According to r2SCAN, NbW8 [I4/mmm] has a shear modulus μ of 147 GPa and a Young's modulus of 378 GPa.
According to an estimate of Ce³⁺'s light (r²SCAN+U ΔSCF and a learned potential's force constants), Cs3YI6 [P2_1/c, no. 14] has a predicted Stokes shift ΔS of the Ce³⁺ activator of 0.10 eV and an estimated spectral width of each of the two luminescence bands of trivalent cerium at room temperature of 119 meV.
At the r2SCAN level, WSi [P4/mmm, no. 123] shows a density ρ of 12.53 g/cm^3, a decomposition energy ΔE_d (compound minus competing phases) of 18 meV atom⁻¹, an E_coh of 6.54 eV per atom and a D(E_F) of 0.29 per eV per atom.
At the r2SCAN level, KGa2Mo6N9 [P-6, no. 174] shows a ΔH_f of -0.51 eV per atom.
At the r2SCAN level, Ta36C17 [P-3m1, no. 164] (without spin polarization) shows a V/N of 14.0 Å^3/atom.
At the r²SCAN+U level, NiFeTi2O6 [P1, no. 1] shows a shear modulus μ of 79 GPa and a Young's modulus of 207 GPa.
According to r2SCAN, RePt3 [R-3m, no. 166] has a V/N of 15.1 Å^3/atom.
At the r2SCAN level, the (311) surface of ZrPd6Sn [Fm-3m] shows a surface energy γ of 1.76 J m-2.
According to the study of a defect (r²SCAN+rVV10, against HSE06's band edges), a H_i center in PbZrI6 [P-31c, no. 163] has a ΔE_f of the defect at midgap under optimal growth conditions for its formation of 1.74 eV and an E_f(H_i⁺, E_F = E_VBM) of 0.45 eV.
According to r²SCAN+rVV10, MoTeSe [P6_3mc, no. 186] has a shear modulus μ of 33 GPa and a Young's modulus of 80 GPa.
According to HSE06, YCu2ScSe4 [P3m1] has a calculated minimum direct band gap of 2.31 eV, a calculated band gap including spin-orbit coupling of 1.74 eV, a density ρ of 5.36 g/cm^3 and a decomposition energy ΔE_d (compound minus competing phases) of 18 meV atom⁻¹.
At the r²SCAN+D4 level, Sb4Te [P-3m1, no. 164] shows a ΔH_f of 0.00 eV per atom.
As measured, TlCl (cubic, Pm-3m) has a band gap of 3.2 eV. According to HSE06, thallium chloride [Cmcm, no. 63] has a calculated band gap of 3.02 eV.
According to r²SCAN+rVV10, Li2TiS3 [C2/m, no. 12] has a shear modulus μ of 39 GPa and a Young's modulus of 96 GPa.
At the r²SCAN+rVV10 level, Pr3SbSe3 [I4132] (remark: 4f moments left out) shows a total magnetic moment per atom of 0.00 μB per atom.
According to r²SCAN+rVV10, Cd2SiAs2Br2 [I-42d, no. 122] has a density ρ of 4.93 g/cm^3, a decomposition energy ΔE_d (compound minus competing phases) of 78 meV atom⁻¹ and an E_coh of 2.84 eV per atom.